## BaTlO₆I (P312)
rSCAN results
mean atomic volume: 16.6 Å³/atom

## Sc₂AsSb (P6₃/mmc)
RPA@r²SCAN results
formation energy from the elements: -1.27 eV atom⁻¹

## Hf₂NbAl (Cmcm), -3% [001] uniaxial strain
DFT-HSE06 results
calculated energy band gap: 0.00 eV

## WSSe (P-6m2), ordered, space group P-6m2, 0% unlike pairs
PET-OMAD-S+D3(BJ) (machine-learned potential) results
total-energy difference E − E(ordered P3m1): 3.721 meV/atom

## C₃H₃IN₂O₃ (P2₁/m), pressurized to 4.5 GPa
r²SCAN+D3(BJ) results
lattice parameter along the a axis: 6.352 angstrom
unit-cell edge length b: 5.809 angstrom
lattice constant c: 7.036 angstrom
density ρ: 3.215 g/cm³
mean nearest-neighbour (NN) spacing: 1.284 angstrom
d_min(H–first shell): 1.079 angstrom

## Sr₂In₆Pb (P-3m1)
r²SCAN+rVV10+SOC results
density of states within about 0.2 eV of the Fermi energy: 0.436 states/eV per atom

## AuRhGeS₄ (Imma)
DFT-PBEsol results
strong-absorption onset (α = 10 μm⁻¹): 1.218 eV
reflectance (589 nm): 44.13 %
index of refraction at 589 nm: 4.194
k at 589 nm: 1.747
index of refraction at 193 nm: 1.985
k at 193 nm: 1.879

## Ti₂PdCuGa₄ (Amm2)
DFT-PBEsol results
mean atomic volume: 15.0 Å³/atom

## Ni3Pt5Si4 (I-42m), I-42m order with 42% unlike pairs
LAK results
remark: doubtful: it includes the strain energy of another functional's geometry
relative energy taking the I-42m atomic ordering with 75% unlike-species pairs as zero: 40.68 meV/atom

## WNbSeTe₃ (P3m1), sheared by +2.25% between the [1-100] and [11-20] axes
DFT-r2SCAN results
density of states within about 0.4 eV of the Fermi energy: 0.461 states/eV per atom

## Nb7Ni (Im-3m), on the lattice of V7Ni
DFT-PBEsol results
bulk modulus B_0: 487 GPa

## CuPbF₆ (P-3)
DFT-r2SCAN results
remark: doubtful
magnetization M: 0.14 Bohr magnetons per atom

## Ti₆C₃S₂ (C2/m)
DFT-r2SCAN results
mean atomic volume: 13.2 Å³/atom

## HfV2In (P4/mmm), on the lattice of HfZr2In
SCAN results
magnetization M: 1.14 Bohr magnetons per atom

## HoSCl (Pmmn)
rev-vdW-DF2 results
mean atomic volume: 26.2 Å³/atom

## Ag₃Te₆BrCl₂ (P1), pressurized to 1.5 GPa
DFT-r2SCAN results
calculated energy band gap: 0.00 eV

## Ta₂RuCo₃ (R-3m)
PET-OMat-S (machine-learned potential) results
Hill-averaged shear modulus G_H: 107.9 GPa
Young's modulus (Voigt–Reuss–Hill average): 281.3 GPa
second-order elastic constant C11: 389.3 GPa
second-order elastic constant C12: 156.1 GPa
second-order elastic constant C13: 168.5 GPa
second-order elastic constant C33: 384.4 GPa

## V₃FeAl₂C₂ (P3m1)
DFT-r2SCAN results
remark: doubtful: the run may have ended in a false, metastable or unconverged electronic or spin state
density of states within about 0.2 eV of the Fermi energy: 0.987 states/eV per atom
max. atomic spin moment m_s: 0.021 Bohr magnetons

## kesterite copper zinc germanium sulfide (I-4), -3% [110] uniaxial strain
DFT-HSE06 results
strong-absorption onset (α = 10 μm⁻¹): 2.630 eV
reflectance (589 nm): 25.77 %
index of refraction at 589 nm: 3.055
k at 589 nm: 0.137
index of refraction at 193 nm: 2.537
k at 193 nm: 1.347
measured: unstrained Cu2ZnGeS4 (I-4): refractive index = 2.65 (at 886 nm, variable-angle spectroscopic ellipsometry)

## WAs (Cmcm)
r²SCAN+SOC results
density of states within about 0.4 eV of the Fermi energy: 0.517 states/eV per atom

## CsSn2Br5 (I4/mcm)
DFT-HSE06 results
calculated energy band gap: 3.19 eV
measured: optical gap = 3.3 eV (powder, diffuse reflectance)

## SrMgZn₂In₂ (P-3m1)
MS1 results
calculated energy band gap: 0.00 eV

## In₂F₃ (C2/m), (001) biaxial strain, ε_∥ = +1.5%, ε_⊥ = 0
DFT-HSE06 results
calculated energy band gap: 2.17 eV

## YPd₂Zn (Pmma), fixed YNi₂Zn cell
DFT-PBEsol results
density of states within about 0.2 eV of the Fermi energy: 0.499 states/eV per atom